Zr3LiTe6 (P-31m, #162); r2SCAN+rVV10; computed band gap 0.0 eV
SnPb3Te4 (P4/mmm, #123); hybrid DFT (HSE06); computed Eg (direct) 0.65 eV; computed band gap including spin-orbit coupling 0.00 eV
K2SiN2(010) slab (Ibam, #72); DFT (r2SCAN); E_surf 0.4 J/m^2
Hf5Ge3 (P63/mcm, #193); DFT (PBEsol); computed band gap 0.0 eV [measured: band gap 0 eV (metallic, no gap)]
Ta2SrBaO7(001) slab (Immm, #71); DFT (r2SCAN); E_surf 0.7 J/m^2
Pd2Mg (Pnma, #62); DFT (r2SCAN); shear modulus 44 GPa; modulus of elasticity in tension 119 GPa
Ir2HfSi (Cmcm); r2SCAN, for the best-conducting or the mean polarisation (remark: above a zero of ε1 at 1.44 eV that is too damped to count); first plasmon energy Ep (best-conducting or mean polarisation) 22.95 eV
ordered ZnSe0.25S0.75 (R3m, #160); hybrid DFT (HSE06); computed Eg (direct) 2.64 eV; crystal density 4.37 g/cm3; E_compound − E_competing phases 10 meV/atom
Ge5Te6 (R-3m, #166); Ziman's formula (on r2SCAN's electron-phonon coupling, with PBEsol's spin-orbit correction); phonon-limited TCR at 300 K (r2SCAN, including any SOC correction) 0.342 % per K
Au4Pt5(110) slab (I4/mmm, #139); DFT (r2SCAN); work function Φ 5.5 eV
Hf4CN (I41md), (100) surface; DFT (r2SCAN); work function Φ 3.5 eV
double perovskite ReMnCa2O6; DFT (r2SCAN); compression modulus 130 GPa
SnNa2S2(010) slab (Pnma, #62); r2SCAN+rVV10; E_surf 0.4 J/m^2
PdMnSeO6 (P-31c, #163); r2SCAN+U; maximum atomic magnetic moment μ_max 4.25 μ_B; net magnetization 0.00 T; energetic preference for ferromagnetism over the lowest-lying alternative ordering -10 meV per magnetic atom
SiTeS (C2/m, #12); hybrid DFT (HSE06); computed band gap 2.1 eV
RhZr3 (I-42m, #121); DFT (r2SCAN) (remark: the magnetic order is undecided); magnetization M 0.1 μB per atom
Bi3SbSe6 (P21/m); strained cells' levels (r2SCAN, without spin-orbit coupling); deformation potential constant E1 for electrons 3.7 eV
D019 InSc3; DFT (r2SCAN); compression modulus 68 GPa
Bi3Ba4KO (I4/mcm, #140); DFT (r2SCAN); volume per atom 38 Å3/atom [measured: volume 37.22 Å³/atom (293 K, diffraction)]
L12 Zn3Ti; r2SCAN, for the best-conducting or the mean polarisation (remark: above a zero of ε1 at 0.48 eV that is too damped to count); first plasmon energy Ep (best-conducting or mean polarisation) 14.42 eV
βII-FeLi2SiO4; DFT (r2SCAN); heat of formation -2.4 eV per atom
V2CaO6 (C2/m, #12); DFT (r2SCAN); shear modulus 29 GPa; modulus of elasticity in tension 68 GPa
SnCdAg2Te4 (I-4, #82), temperature: 300; Boltzmann equation in r2SCAN; average lattice thermal conductivity at 300 K from the Boltzmann transport equation with r2SCAN 1.37 W/mK; lattice thermal conductivity along the least conductive direction at 300 K (BTE, r2SCAN) 1.33 W/mK; lattice thermal conductivity anisotropy ratio κ_max/κ_min at 300 K (BTE, r2SCAN) 1.08; average frequency-normalised phonon linewidth at 300 K (Boltzmann transport, r2SCAN) 5.64 %; coherence fraction κC/(κP + κC) at 300 K from r2SCAN BTE calculations 6.29 %
Y4N3 (R-3m); linear response in r2SCAN; r2SCAN electron-phonon coupling constant λ including any spin-orbit correction 0.21
ordered CdSe0.75S0.25 (Pmn21, #31); strained cells' levels (r2SCAN, without spin-orbit coupling); deformation potential constant E1 for electrons 4.2 eV
Ag2WO4 (Pnnm); hybrid DFT (HSE06); volume per atom 14 Å3/atom
Co4Ni3 (R3); r2SCAN+rVV10; volume per atom 11 Å3/atom
FeSrO4 (I41/a, #88); DFT (r2SCAN); phonon mean-free-path at a normalised accumulated thermal conductivity of 0.5 at 300 K (Peierls–Boltzmann equation, r²SCAN) 5.8 nm; four-phonon contribution to the total scattering rate of heat-carrying phonons at 300 K (BTE, r2SCAN) 15.4 %
Al2Zn (P-3m1, #164); r2SCAN, intrinsic part, bands filled at 300 K; intrinsic spin Hall conductivity calculated with r²SCAN -76 ħ/e S/cm
Au3AsSe4(010) slab (Pmn21, #31); r2SCAN+rVV10; ionization energy 5.3 eV
Ag3PtY4 (Im-3m, #229); DFT (r2SCAN); volume per atom 23 Å3/atom
PbSc2S (R3m, #160); hybrid DFT (HSE06); computed band gap 0.0 eV